ZrIrCo (space group Imma, orthorhombic) was studied in r2SCAN, where its atomic volume equals 15.1 Å3/atom.

hexagonal ZrO (space group P-62m) was studied in r2SCAN, where its atomic volume equals 12.9 Å3/atom. Measurements on ZrO (Fm-3m) find a volume of 12.33 Å³/atom (diffraction).

Within PBEsol, MnAu3 (space group Pm-3m, cubic) (remark: not the ground state) is found to have an atomic volume of 16.5 Å3/atom.

Within PBEsol, MgTaIr2 (space group Fm-3m, cubic) is found to have an atomic volume of 15.3 Å3/atom.

Within PET-OMat-S (machine-learned potential), Nb5MoMn4 (space group P4/mmm, tetragonal) is found to have an atomic volume of 15.0 Å3/atom.

CsOsBr6 (space group R-3m) (at 1 GPa) was studied in HSE06, where its atomic volume equals 35.5 Å3/atom.

Within r2SCAN, NiAs-type NbS (space group P63/mmc) (-1.5% uniaxial strain along [1-100]) is found to have an atomic volume of 15.5 Å3/atom. When unstrained NbS (P63/mmc) is measured, the volume is 15.42 Å³/atom (diffraction).

Within SCAN, GeSiO4 (space group P-421m) (+1.6% biaxial strain in the (001) plane) is found to have an atomic volume of 8.8 Å3/atom.

TiCo2PdSi4 (space group Pm, monoclinic) was studied in r2SCAN, where its atomic volume equals 13.0 Å3/atom.

Sb4Te3 (space group R-3m) (-4.5% uniaxial strain along [11-20]) was studied in r²SCAN+D4, where its atomic volume equals 32.1 Å3/atom.

Within PBEsol, YGe3 (space group Cmcm, orthorhombic) (at 4 GPa) is found to have an atomic volume of 19.1 Å3/atom.

Within HSE06, BaSBr (space group Immm) is found to have an atomic volume of 35.7 Å3/atom.